ordered W0.5Mo0.5Se0.5Te1.5 (space group P3m1), neutral interstitial lithium atom, calculated in a cell of 24 atoms by HSE06 -> computed largest energy gap near the Fermi level 0.685 eV, computed E_gap (HOMO-LUMO) 0.000 eV, total magnetic moment per cell 1 μ_B, largest on-site spin moment 0.462 μ_B
(1 0 0) rutile titanium dioxide surface, 11.5 Å thick by r2SCAN -> valence band maximum below the vacuum level 7.97 eV; vs experiment: TiO2 (P42/mnm): ionisation energy = 8.2 eV ((110) face)
CoSnCl6 (space group R3), two-dimensional crystal, layer number N = 1 by LDA -> density of states within about 0.2 eV of the Fermi energy 0.824 states/eV per atom, spin polarization P close to the Fermi level -99.90 %, largest on-site spin moment 2.445 μ_B
(11-20) silver indium telluride surface (space group R3m), 6.6 Å thick by PBEsol -> valence band maximum below the vacuum level 4.70 eV
Ga2AlP2As (space group Imm2) by PET-OMat-S (machine-learned potential) -> mean atomic volume 21.8 Å3/atom
AlInGa2SbAs3 (space group Pm) by revPBE+D3(BJ) -> average electron effective mass 0.04 mₑ
Ni2GeSi (space group P21/m) by PBE -> mean atomic volume 13.0 Å3/atom
ordered Cd0.2Zn0.8S (space group Cm), neutral zinc monovacancy (site 1 of 4), calculated in a cell of 30 atoms by PBE -> mean outward NN displacement Δr around the defect -0.036 Å, maximum displacement of a host atom from its unrelaxed position 0.204 Å
Al4C3 (space group C2/m), Ge substituting for Al (site 1 of 2), under +1.2% of biaxial strain in the (11-20) plane, 1 in 16 by PET-MAD-S 1.6 (machine-learned potential) -> ΔE_sub 1.50 eV
(0001) corundum-type gallium oxide surface, 6.7 Å thick by PBEsol -> valence band maximum below the vacuum level 7.20 eV
K3BiS4 (space group Cmc21) by PBE -> mean atomic volume 31.1 Å3/atom
InAl2N3 (space group P3m1), Hg substituting for In (site 1 of 2), 1 in 8 by r2SCAN -> lattice parameter a 3.227 Å, lattice parameter c 16.06 Å, average distance from the dopant site to its 4 nearest neighbors 2.216 Å, change in average atomic volume 0.108 %
IrNiSi2 (space group Pmm2) by MACE-MPA-0 (machine-learned potential) -> formation energy -0.48 eV/atom
AuAg3In (space group Cm) by PW91 -> computed band gap 0.00 eV
ordered In0.6Al0.4As0.6Sb0.4 (space group Cm), neutral aluminum monovacancy (next to 3 As and 1 Sb), 30 atoms per supercell, pure elements as reference by PBE -> defect formation enthalpy ΔH_f 3.03 eV
C54 TiGe2 (space group Fddd), (100) surface, 3.7 Å film by r2SCAN -> electron work function 4.16 eV
ordered W0.5Mo0.5Te2 (space group P-6m2), antimony-for-tellurium substitution (next to 3 W), 1-in-16 doping, with +1% equibiaxial strain parallel to (0001) by LDA (remark: doubtful: it includes the strain energy of another functional's geometry) -> ΔE_sub 1.10 eV
PdNiGe2 (space group P21/m) by PBEsol -> mean atomic volume 14.5 Å3/atom
ordered Mg0.5Zn0.5Sc2S4 (space group F-43m) by MACE-MPA-0 (machine-learned potential) -> speed of sound (shear waves, polycrystal) 3.047 km/s, Θ_D (elastic) 366.1 K
(1 0 0) gold surface (space group I4/mmm), 11.9 Å thick by RPBE (remark: doubtful: it includes the strain energy of another functional's geometry) -> surface energy per unit area 0.62 J/m^2; vs experiment: Au (Fm-3m): mean surface energy = 1.4 J/m² (solid-vapor)
(0 1 0) In2AlPAs2 surface (space group Cm), 8.3 Å thick by HSE06 -> computed minimum direct energy gap 2.109 eV
TiSnS3Se (space group P3m1), neutral sulfur antisite on the tin site, calculated in a cell of 24 atoms by PBE+D3(BJ) -> mean outward NN displacement Δr around the defect -0.103 Å, maximum displacement of a host atom from its unrelaxed position 0.108 Å
ordered WS1.5Se0.5 (space group P3m1), neutral interstitial oxygen atom, calculated in a cell of 24 atoms by GFN1-xTB (tight binding) -> computed largest energy gap near the Fermi level 0.881 eV, computed E_gap (HOMO-LUMO) 0.881 eV
ordered Ta0.25Nb0.75 (space group Fm-3m), zirconium-for-tantalum substitution, substituted fraction x = 1/8 by PBE -> lattice parameter a 6.634 Å, average distance from the dopant site to its 8 nearest neighbors 2.916 Å, change in average atomic volume 0.619 %
Cd2PCl (space group R3m), selenium-for-chlorine substitution, at a (0001) biaxial strain of +2.4% (ordered structure's axes), site fraction 1/7 by r2SCAN (remark: doubtful: it includes the strain energy of another functional's geometry) -> ΔE_sub 0.19 eV
(11-20) GeBiTe2 surface (space group R-3m), 4.1 Å thick by BLYP (remark: doubtful) -> density of states within about 0.2 eV of the Fermi energy 0.444 states/eV per atom
ordered Sn0.5Ge0.25Si0.25 (space group P-4m2), neutral germanium monovacancy, referenced to the elemental phases, 32 atoms per supercell, biaxial ε_∥ = +0.5% in (001) by PBE+D3 (remark: doubtful: it includes the strain energy of another functional's geometry) -> defect formation enthalpy ΔH_f 1.47 eV
vanadium disulfide, hafnium-for-vanadium substitution in a sheet, substituted fraction x = 1/12 by PBEsol -> electron work function 5.58 eV
Ba2ZrSnO6 (space group P4/mmm), neutral oxygen monovacancy (next to 2 Zr), 30 atoms per supercell, pure elements as reference by MACE-MPA-0 (machine-learned potential) -> defect formation enthalpy ΔH_f 5.63 eV
tantalum diselenide, neutral selenium monovacancy in a sheet, 36-site supercell, μ_Se at the Se-rich limit by MACE-MPA-0 (machine-learned potential) -> defect formation enthalpy ΔH_f 2.29 eV
zinc-blende GaN (space group F-43m), (110) surface, 7.9 Å film by PBE0@PBE -> EA 3.38 eV; vs experiment: GaN (wurtzite, P63mc): electron affinity = 4.2 eV
MnBi2Se2Te2 (space group R-3m) by r2SCAN+rVV10 -> largest on-site spin moment 4.321 μ_B